Calculated properties

Within PBE0, w-BN (P63mc) (at 6 GPa) is found to have a theoretical band gap of 7.30 eV. Experiment gives BN (phase not stated) at ambient pressure a band gap of 6.4 eV (300 K, indirect).
TiPtSn (F-43m) (on the lattice of TiPtGe) was studied in PBEsol0, where its theoretical band gap equals 2.45 eV.
wurtzite zinc sulfide (+1.6% biaxial strain parallel to (0001)) was studied in HSE03, where its theoretical band gap equals 3.24 eV. In experiments on unstrained ZnS (2H, P63mc), the band gap is 3.91 eV (2 K, gap at Gamma).
Within HSE06@PBE, Cs2NaYCl6 (Fm-3m) is found to have a theoretical band gap of 6.69 eV.
Pb2MgWO6 (Fm-3m) was studied in PBEsol0, where its theoretical band gap equals 4.41 eV.
Within GW (G0W0@PBE), cadmium telluride ([001] axis strained uniaxially by +3%) is found to have a theoretical band gap of 1.34 eV. When unstrained CdTe (zincblende, F-43m) is measured, the band gap is 1.56 eV (300 K).
Within DFT (LDA), ilmenite-type MgGeO3 (R-3) is found to have a theoretical band gap of 4.21 eV. As measured, MgGeO3 (Pbca) has an optical gap of 5.68 eV (polycrystal, 295 K, diffuse reflectance).
Within HSE06@PBE, ordered Cd0.5Zn0.5S (P-4m2, #115) is found to have a theoretical band gap of 2.42 eV.
Within DFT-r2SCAN, fluorite-type LuH2 (Fm-3m) (+2.25% biaxial strain in the (001) plane, other dimensions held) is found to have a theoretical band gap of 0.00 eV. In the lab, unstrained LuH2 (cubic fluorite, Fm-3m) shows a band gap of 0 eV (metallic, no gap).
Within DFT-r2SCAN, strontium iodide (Fm-3m, #225) is found to have a theoretical band gap of 3.60 eV.
cadmium sulfide (P63mc, #186) (in the CdSe lattice) was studied in DFT-HSE06, where its theoretical band gap equals 1.92 eV. Experimentally, unstrained CdS (P63mc) has a band gap of 2.4 eV (bulk).
scandium monosulfide (Fm-3m, #225) (in the YS lattice) was studied in DFT-r2SCAN, where its theoretical band gap equals 0.00 eV. Experiment gives unstrained ScS (Fm-3m) a band gap of 0 eV (metallic, no gap).
Within DFT-PBEsol, Al3Ru2 (I4/mmm, #139) (in the W2Al3 lattice) is found to have a theoretical band gap of 0.00 eV.
scheelite strontium tungstate (I41/a, #88) was studied in DFT-PBE, where its theoretical band gap equals 4.39 eV.
Within DFT-r2SCAN, silicon carbide (Imm2, #44) is found to have a theoretical band gap of 0.51 eV. When SiC (phase not stated) is measured, the band gap is 3.26 eV.
Within optB88-vdW, graphite (C) (P63/mmc) (-1.2% biaxial strain in the (0001) plane) is found to have a theoretical band gap of 0.00 eV. Experimentally, unstrained C (graphite, P63/mmc) has a band gap of 0.0 eV (0 K).
Within revPBE, rock salt sodium fluoride (Fm-3m, #225) (at 4.5 GPa) is found to have a theoretical band gap of 6.63 eV. Experiment gives NaF (NaCl structure, Fm-3m) at ambient pressure a band gap of 11.6 eV.
strontiofluorite (strontium fluoride) was studied in DFT-PBE, where its theoretical band gap equals 6.68 eV.
indium phosphide (at 6 GPa) was studied in HSE06@PBE, where its theoretical band gap equals 1.81 eV. As measured, InP (F-43m) at ambient pressure has a band gap of 1.35 eV (300 K).
Within DFT-PBEsol, ordered AlAs0.5Sb0.5 (P-4m2, #115) (at 2 GPa) is found to have a theoretical band gap of 0.62 eV.
Within DFT-PBEsol, rock salt strontium selenide (Fm-3m, #225) is found to have a theoretical band gap of 2.03 eV. Measurements on it find a band gap of 3.81 eV (NaCl structure, 2 K, indirect, X-Gamma).
Within r²SCAN+rVV10, magnesium germanium nitride (R3m, #160) (+1.5% biaxial strain parallel to (0001)) is found to have a theoretical band gap of 0.43 eV. As measured, MgGeN2 (Pna21) has a band gap of 4.28 eV (film, optical transmittance).
Within DFT-PBE, antifluorite lithium selenide ([001] axis strained uniaxially by -0.8%) is found to have a theoretical band gap of 2.93 eV.
ordered InP0.75As0.25 (P-4m2, #115) was studied in HSE06@PBE, where its theoretical band gap equals 1.07 eV.